First-principles data

We ran DFT-r2SCAN on Ac2SeTeH2 (P-3m1, No. 164) and found that its atomic volume is 23.8 Å³ per atom.
When In5GaAlP7 (R3m, No. 160) (under biaxial strain of +1.2% in the (0001) plane) is calculated with PET-OMat-S (machine-learned potential), the atomic volume is 25.2 Å³ per atom.
When C2CuN2Se2 (C2/m) is calculated with r²SCAN+D3(BJ), the atomic volume is 17.7 Å³ per atom.
We ran DFT-HSE06 on Heusler TiCu2Al and found that its atomic volume is 13.5 Å³ per atom. Experiment gives it a volume of 13.66 Å³/atom (diffraction).